[PBEsol] Cs3KH3Br (space group Pmmm, no. 47): average volume per atom = 35 Å³/atom
[HSE06] InGa2AlO6 (space group R-3, no. 148), pressurized to 10 GPa: calculated electronic band gap = 4.8 eV
[MACE-MPA-0 (machine-learned potential)] Sr2Mo4Si3GeC2 (space group I4mm, no. 107): average volume per atom = 17 Å³/atom
[MACE-MPA-0+D3(BJ) (machine-learned potential)] Hf2Sn3S10 (space group P-3m1, no. 164): c44 = 11.87 GPa, Poisson's ratio from the Hill-averaged bulk and shear moduli = 0.246
[HISS] Cd5S4Te (space group I-4m2, no. 119): calculated minimum vertical band gap = 1.777 eV [measured: CdS0.8Te0.2 (alloy, wurtzite, P63mc): optical gap 2.0 eV (film, direct allowed transition, optical transmission)]
[MACE-MPA-0 (machine-learned potential)] MgAg2GeS4 (space group I-4, no. 82): average volume per atom = 23 Å³/atom
[r²SCAN] Cu2MgSiSeSTe2 (space group Cm, no. 8) (remark: doubtful): hole eff. mass (directional harmonic avg.) = 0.418 m_e
[AM05] LiAgS (space group F-43m, no. 216): calculated electronic band gap = 0.5 eV
[MACE-MPA-0 (machine-learned potential)] K2PdBr4 (space group I4/mmm): average volume per atom = 38 Å³/atom [measured: K2PdBr4 (P4/mmm): volume 33.79 Å³/atom (diffraction)]
[r2SCAN+SOC] SbTe2Se3 (space group Pm, no. 6): calculated electronic band gap = 0.0 eV
[r²SCAN] ZrN (space group P-62m, no. 189) (remark: without LO-TO splitting): highest phonon wavenumber at q = 0 (without LO–TO splitting) = 685 cm⁻¹
[r2SCAN+rVV10] ZrSeTe (space group C2/m): avg. NN distance at the Zr site (6 neighbors) = 2.799 Å
[PBEsol] CsGaBr3 (space group C2/m, no. 12): low-frequency dielectric constant = 6
[vdW-DF2] AuAlTe2 (space group I-42d): formation energy from the elements = -0.4 eV/atom
[SevenNet-l3i5 (machine-learned potential)] CaLuNO (space group Pmma): frequency of the lowest Γ-point optical mode (negative values denote imaginary frequencies) = 56.78 cm⁻¹
[r²SCAN] SrCa4O5 (space group C2/m, no. 12), +1.6% biaxial strain parallel to (001): calculated minimum vertical band gap = 4.360 eV